Compound, Space group, Case, experiment, Method, Remark, Result
orthorhombic La₂NiO₄, "Fmmm, no. 69", -, La2NiO4 (Cmce): volume = 13.46 Å³/atom (diffraction), PBEsol, -, volume 13.0 Å³ per atom
tetragonal KLaSn₂O₆, "I4̄2m, no. 121", -2.25% (001) biaxial strain, -, PBEsol+D3, -, volume 13.0 Å³ per atom
hexagonal BaAlBO₃F₂, "P6̄2c, no. 190", -1% (0001) biaxial strain, unstrained BaAlBO3F2 (P-62c): optical gap = 7.52 eV (UV absorption edge), PBE0@PBE, -, calculated smallest direct gap 9.243 eV
trigonal Mg₂Zn₂S₃Se, "P3m1, no. 156", "+1.6% equibiaxial strain in (0001), other strain components zero", -, SevenNet-l3i5+D3(BJ) (machine-learned potential), -, "energy relative to the unstrained cell 4.927 meV/atom; mean in-plane stress, positive in tension 2.193 GPa"
rhombohedral MgGa₂As₂, "R3̄m, no. 166", -, -, MACE-MPA-0 (machine-learned potential), -, formation energy -0.33 eV per atom
WO3, P4/nmm, -1.6% biaxial strain in the (001) plane, -, PET-MAD-S 1.6 (machine-learned potential), -, "energy relative to the unstrained cell 8.561 meV/atom; mean in-plane stress, positive in tension -6.142 GPa"
HfGeTe4, Cmc21, +0.75% biaxial strain in the (010) plane, -, rev-vdW-DF2, -, calculated smallest direct gap 0.239 eV
rhombohedral gallium(III) oxide, "R3̄, no. 148", [0001] axis strained uniaxially by +2.4%, "unstrained Ga2O3 (C2/m): volume = 10.44 Å³/atom (273 K, diffraction)", SevenNet-0 (machine-learned potential), -, volume 10.7 Å³ per atom
tetragonal BST50, "I4mm, no. 107", +2.4% (001) biaxial strain, -, r2SCAN, -, volume 12.8 Å³ per atom
tetragonal ordered CdSe₀.₄Te₀.₆, "I4̄m2, no. 119", -, -, AM05+U, -, volume 32.1 Å³ per atom
WSe3, Pm-3m, -, -, PBE, -, volume 30.2 Å³ per atom
orthorhombic Ba₂CaSn₃O₉, "Cmmm, no. 65", -, -, rigid-ion Morse (force field), -, shear modulus (Hill average) 89.85 GPa; Young's modulus (Hill average) 225.9 GPa; Poisson's ratio (Hill average) 0.257; longitudinal speed of sound in a polycrystal 6.455 km/s; transverse speed of sound in a polycrystal 3.690 km/s; elastic Debye temperature 510.5 K
monoclinic Fe₃Co₂Ni₂, "Cm, no. 8", -, -, MACE-MPA-0 (machine-learned potential), -, formation energy 0.02 eV per atom
monoclinic ordered AlSe₀.₂₅S₀.₇₅, "Pm, no. 6", -, -, PBE, -, hole mass (harmonic mean over directions) 0.883 m_e
orthorhombic HfZrW₂Cr₂, "Imm2, no. 44", -, -, PBE, -, density of states within about 0.2 eV of the Fermi level 0.530 states/eV per atom
W3MoGe3Si5, P4mm, -, -, PET-OMAD-S (machine-learned potential), -, shear modulus (Hill average) 153.1 GPa; Young's modulus (Hill average) 365.6 GPa; elastic constant C11 364.2 GPa; elastic constant C12 118.7 GPa; elastic constant C13 95.37 GPa; elastic constant C33 450.2 GPa
rhombohedral HgZnSSe, "R3m, no. 160", -, -, PBEsol, -, lowest optical phonon at the zone centre (negative if imaginary) 33.26 cm⁻¹
monoclinic CdBiO₂Cl, "P2₁/m, no. 11", [001] axis strained uniaxially by +1%, -, r2SCAN+rVV10, -, calculated band gap 3.37 eV
In₃SbTe₆, -, two-dimensional crystal, -, HSE06, doubtful, ionization potential 5.59 eV
Mg3ZnO4, Pm-3m, at 15 GPa, -, PBEsol, -, calculated band gap 2.62 eV
orthorhombic Ag₅PS₄Cl₂, "Amm2, no. 38", [001] axis strained uniaxially by +3%, unstrained Ag5PS4Cl2 (Amm2): volume = 21.53 Å³/atom (diffraction), PBEsol, -, volume 20.7 Å³ per atom
monoclinic PbTe₂O₅, "P2₁/c, no. 14", -, -, PBEsol, doubtful, mean electron effective mass 0.84 electron masses
rhombohedral Ga₃Al₂P₃Bi₂, "R3m, no. 160", -, -, WC, -, calculated band gap 0.00 eV
HfTi2V2N5, R-3m, "+1.6% uniaxial strain along [0001], other dimensions held", -, GFN1-xTB (tight binding), doubtful: it relaxed to a cell whose proportions differ from the given one's by over 8%, "energy relative to the unstrained cell 3.158 meV/atom; uniaxial stress, positive in tension 5.206 GPa"